Compound & Space group & Case & Method & Remark & Result & experiment \\
\hline
NbAs(100) surface & I4_1md, no. 109 & film 8.6 angstroms in thickness & PET-OMAD-S (machine-learned potential) & - & surface energy 2.36 J/m² & - \\
rutile-type SiO2(110) surface & - & film 14.8 angstroms in thickness & HSE06@PBE & - & computed smallest direct gap 5.900 eV & bulk SiO2 (P42/mnm): optical gap 8.75 eV (single crystal, 290 K, optical absorption threshold) \\
AlIn5P4As2 & P3m1, no. 156 & neutral phosphorus on the arsenic site (next to 4 In), 36-site supercell, all Δμ = 0 relative to the elemental phases & PET-OMAD-S (machine-learned potential) & - & formation energy -0.07 eV & - \\
2H-WS2 & P63/mmc & sheet, 1 layer & PW91 & - & electron affinity 3.87 eV & WS2 (R3m): electron affinity 3.62 eV (film, 1 layer, inverse photoemission with UPS) \\
wurtzite InAs & P63mc & (10-10) surface, 11.3 Å film & MACE-MPA-0 (machine-learned potential) & - & surface energy 0.44 J/m² & InAs (F-43m): surface energy 0.43 J/m² (single crystal, (110) face, indentation) \\
ordered HgS0.125Se0.125Te0.75 & Pmm2, no. 25 & - & Stillinger-Weber (force field) & - & shear modulus (Hill average) 14.95 GPa; Young's modulus (Hill average) 40.38 GPa; highest zone-centre vibration of the computed cell 320.6 cm⁻¹; Poisson's ratio (Hill average) 0.351; longitudinal speed of sound in a polycrystal 2.831 km/s; transverse speed of sound in a polycrystal 1.357 km/s & - \\
MgGe2O5 & Cmcm, no. 63 & - & r2SCAN meta-GGA & - & volume 10.6 Å³ per atom & - \\
PbAl5Ba5 & P-6m2, no. 187 & zinc on the aluminum site (3-fold site), 1/15 substitution & r2SCAN meta-GGA & doubtful: the cells may differ in a second way, such as a distortion that only some of them made, so their differences needn't come from the stated change & lattice constant a 6.132 Å; lattice constant c 11.13 Å; mean distance from the doped site to its 3 nearest neighbours 2.615 Å; change in volume per atom 0.434 % & - \\
BeNaAs(11-20) surface & P6_3/mmc, no. 194 & film 9.6 angstroms in thickness & SCAN & doubtful: it includes the strain energy of another functional's geometry & surface energy 0.94 J/m² & - \\
ordered Ga0.4Al0.6Sb(11-20) surface & Cm, no. 8 & film 8.7 angstroms in thickness & DFT (PBEsol) & - & ionization potential 4.76 eV & - \\
Hf3N4 & Fd-3m & - & r2SCAN meta-GGA & - & computed band gap 1.31 eV & Hf3N4 (cubic Th3P4 type, I-43d): band gap 1.8 eV (nearly direct; spectroscopy combined with theory, soft X-ray spectroscopy) \\
wurtzite SiGe & P63mc & (11-20) surface, 7.9 Å film, hydrogen-capped & HSE06@PBE & - & electron affinity 2.84 eV & - \\
wurtzite MgTe & P6_3mc, no. 186 & at a (0001) biaxial strain of -0.75% & DFT (PBE) & - & computed widest gap near the Fermi level 2.374 eV; computed gap between filled and empty levels 2.374 eV & unstrained MgTe (β, wurtzite, P63mc): band gap 3.49 eV (direct) \\
YTe(11-20) surface & P6_3/mmc, no. 194 & film 10.6 angstroms in thickness & MACE-MPA-0 (machine-learned potential) & - & surface energy 0.67 J/m² & - \\
ordered Hf0.25Zr0.5Ti0.25O2 & I-4, no. 82 & neutral missing zirconium atom (8-fold site), 24-atom supercell & DFT (PBEsol) & doubtful: the run may have ended in a false, metastable or unconverged electronic or spin state & net spin moment of the cell 0.001 μB; largest spin moment on one atom 0.001 μB & - \\
Pt6SiGe3 & C2/m & - & PET-OMat-S (machine-learned potential) & - & transverse speed of sound in a polycrystal 1.934 km/s; elastic Debye temperature 256.1 K & - \\
WSeTe & P63mc & neutral Te interstitial, 24-atom cell & r²SCAN+D3(BJ) & doubtful: the cell, or its vacuum, may be too small for this result & computed gap between filled and empty levels 0.119 eV & - \\
MnMgK2F6(110) surface & C2/m, no. 12 & film 12.4 angstroms in thickness & DFT (PBE) & - & ionization potential 3.47 eV & - \\
GaN & - & (110) film, ca. 8 Å thick & HSE06@PBE & - & computed band gap 2.55 eV & - \\
Ga5InN6 & Pm, no. 6 & neutral indium on the gallium site (site 3 of 5), 24-site supercell, all Δμ = 0 relative to the elemental phases & DFT (PBE) & - & formation energy 1.42 eV & - \\
CdO & Fm-3m & - & DFT (PBE) & doubtful & density of states within about 0.4 eV of the Fermi level 0.047 states/eV per atom & - \\
ZnK4AsP & R3m, no. 160 & - & DFT (PBEsol) & - & formation energy -0.43 eV per atom & - \\
Zr2CN & Pm, no. 6 & chlorine on the carbon site (site 2 of 4), 25% Cl substitution & r2SCAN meta-GGA & - & lattice constant a 5.665 Å; lattice constant b 3.272 Å; lattice constant c 11.44 Å; mean distance from the doped site to its 6 nearest neighbours 2.602 Å; change in volume per atom 5.362 % & - \\
monoclinic HfO2 & - & copper on the hafnium site, 25% Cu substitution & DFT (PBEsol) & - & lattice constant a 5.098 Å; lattice constant b 5.047 Å; lattice constant c 5.246 Å; mean distance from the doped site to its 7 nearest neighbours 2.130 Å; change in volume per atom -2.802 % & - \\